At the PET-OMat-S (machine-learned potential) level, ZrIrCo (Imma) (-0.5% biaxial strain in the (010) plane) shows a volume of 15.3 Å³ per atom.
At the AM05 level, A15 Mo3Pt shows a volume of 15.2 Å³ per atom. When Mo3Pt (Pm-3n) is measured, the volume is 15.50 Å³/atom (diffraction).
At the SevenNet-l3i5 (machine-learned potential) level, C15 LaNi2 shows a volume of 16.5 Å³ per atom. As measured, LaNi2 (Fd-3m) has a volume of 16.80 Å³/atom (diffraction).
According to r2SCAN meta-GGA, ordered Mg0.25Cd0.75Te (I-42m) (under biaxial strain of +1.5% in the (110) plane) has a volume of 35.4 Å³ per atom.
According to DFT (PBEsol), Cd1 O7 Si2 Ti1 (C2) has a volume of 11.5 Å³ per atom.
According to DFT (PBEsol), C2 Ge1 Si4 (R3m) (under biaxial strain of +1% in the (0001) plane) has a volume of 14.3 Å³ per atom.
At the r2SCAN+D4 level, wurtzite GaAs shows a volume of 22.5 Å³ per atom. As measured, GaAs (F-43m) has a volume of 22.59 Å³/atom (diffraction).
At the DFT (PBEsol) level, Hf1 N2 Si1 V4 (P-6m2) shows a volume of 11.9 Å³ per atom.
At the DFT (PBEsol) level, TaMo2Ni (R-3m) shows a volume of 15.0 Å³ per atom.
At the GFN1-xTB (tight binding) level, Ga4As3Bi (Amm2) (Imm2 order) shows a volume of 27.4 Å³ per atom.
According to mBEEF, NiAs-type AlAs has a volume of 17.8 Å³ per atom. Measurements on AlAs (F-43m) find a volume of 22.67 Å³/atom (diffraction).
At the DFT (PBEsol) level, Ag7 La1 O12 (Im-3) shows a volume of 12.0 Å³ per atom.
At the AM05 level, V (Im-3m) (under biaxial strain of +1% in the (111) plane) shows a volume of 13.0 Å³ per atom. In the lab, unstrained V (Im-3m) shows a volume of 13.85 Å³/atom (300 K, diffraction).
According to DFT (PBEsol), La3 Ni1 Ru2 Sn3 (P-62m) has a volume of 21.7 Å³ per atom.
According to PET-OMat-S (machine-learned potential), ordered TiIn0.8Ga0.2 (P4/mmm) (ε_[110] = +3%, uniaxial) has a volume of 18.7 Å³ per atom.
According to SevenNet-l3i5 (machine-learned potential), Gd1 Mn2 Si2 (I4/mmm) has a volume of 15.9 Å³ per atom.
At the bond-order (force field) level, Cd2 Te7 Zn5 (R3m) (under biaxial strain of -0.5% in the (0001) plane) shows a volume of 29.0 Å³ per atom.
According to SevenNet-0 (machine-learned potential), TiMoCo6 (P4/mmm) (P4/mmm order with 67% unlike pairs) has a volume of 11.6 Å³ per atom.
According to r2SCAN+rVV10, Al4 Ca2 Ga3 Li1 (P-4m2) has a volume of 19.7 Å³ per atom.
According to MACE-MPA-0 (machine-learned potential), Pb5 Sn2 Te7 (Immm) (Immm site ordering, fraction of unlike pairs = 48%) has a volume of 34.7 Å³ per atom.
According to r2SCAN+D3(BJ)-ATM, Al5 As1 Ga1 N5 (P1) has a volume of 12.1 Å³ per atom.
At the r2SCAN meta-GGA level, F5 K2 Na1 O1 Sn1 (I4mm) shows a volume of 15.4 Å³ per atom.
At the DFT (PBEsol) level, Al1 As1 Ni1 Se1 (R3m) shows a volume of 20.1 Å³ per atom.
At the r2SCAN meta-GGA level, Mg1 O3 Zn2 (P-3m1) (under biaxial strain of +0.8% in the (0001) plane) shows a volume of 9.7 Å³ per atom.